Calculated properties

At the DFT (PBEsol) level, the (100) face of Ga2PAs [P-4m2, tetragonal] (5.9 Å film) shows an ionization potential of 5.10 eV.

According to DFT (PBEsol), the (11-20) face of HgSnN2 [R3m, rhombohedral] (7.1 Å film) has an electron affinity (EA) of 4.89 eV.

According to PET-MAD-S 1.6 (machine-learned potential), the (0001) surface of Nb2WMo2 [R-3m] (4.6 Å film) has a surface energy per unit area of 3.25 J m⁻².

At the SevenNet-0 (machine-learned potential) level, Ba6SiGeI4 [Fdd2, orthorhombic] shows a lowest ω_opt(Γ) (< 0 if imaginary) of 21.23 cm⁻¹.

At the DFT (PBEsol) level, the (110) face of galena (lead sulfide) (6.3 Å film) shows a mean distance to the closest neighbouring atom of 2.870 Å, a distance between the top and bottom atomic planes of the slab of 3.945 Å and a minimum distance between any two atoms of 2.869 Å.

At the RPBE level, a (111)-oriented slab of cobalt (about 8 Å thick, with Fe for the outermost Co) shows a magnetic moment of 2.06 μB/atom.

At the DFT-LDA level, the (100) face of rutile vanadium dioxide [P42/mnm, tetragonal] (6.9 Å film) shows a magnetic moment of 0.32 μB/atom.

At the DFT (PBEsol) level, the (101) face of YB2C2 [P4/mbm, tetragonal] (8.8 Å film) shows a N(E) within ~0.2 eV of EF of 0.222 states/eV per atom.

According to DFT (PBE), the (100) face of Zr2SnSiO8 [I-4m2, tetragonal] (3.4 Å film) has a surface energy per unit area of 0.80 J m⁻².

According to r2SCAN+D3(BJ), a neutral missing lithium atom (V_Li) in LiRuIn2 [Fm-3m, cubic] (32-atom cell) has a N(E) within ~0.4 eV of EF of 0.442 states/eV per atom.

At the DFT (PBE) level, the (10-10) surface of delta′-NbN [P63/mmc] (7.8 Å film) shows an electron work function of 3.62 eV. As measured, NbN (phase not stated) has a work function of 3.92 eV.

At the DFT (PBEsol) level, Ti2TaW3 [P3m1, trigonal] shows an elastic tensor component C33 of 328.4 GPa, an elastic tensor component C44 of 87.03 GPa, a Poisson's ratio from the Hill-averaged bulk and shear moduli of 0.341, a longitudinal sound velocity vl (polycrystalline) of 4.806 km s⁻¹, a vt (polycrystal) of 2.358 km s⁻¹ and an elastic-constant Debye temperature TD of 313.0 K.

According to DFT (PBE), the (100) surface of ZrSiTe [P4/nmm] (5.5 Å film) has an electron work function of 4.41 eV.

According to DFT (PBE), NiRu [R-3m] has a unit-cell edge length a of 2.619 Å, a unit-cell parameter c of 12.62 Å, a density ρ of 10.61 g/cm3, a mean distance to the closest neighbouring atom of 2.591 Å and a minimum distance between any two atoms of 2.591 Å.

At the DFT-LDA level, alumina [Pbcn, orthorhombic] (remark: doubtful: it includes the strain energy of another functional's geometry) shows an enthalpy of formation of -3.29 eV atom⁻¹. Measurements on Al2O3 (α, R-3c) find a formation enthalpy of -1675.7 kJ/mol.

At the DFT (PBE) level, a neutral iodine interstitial (I_i) in thallium iodide [I4/mmm, tetragonal] (under +1% of biaxial strain in the (001) plane, 32-atom cell) shows a calculated largest gap near EF of 2.118 eV and a calculated energy gap between occupied and unoccupied states of 0.000 eV. Measurements on undoped TlI (Cmcm) find a band gap of 2.87 eV (single crystal, 2 K, polarised reflectance).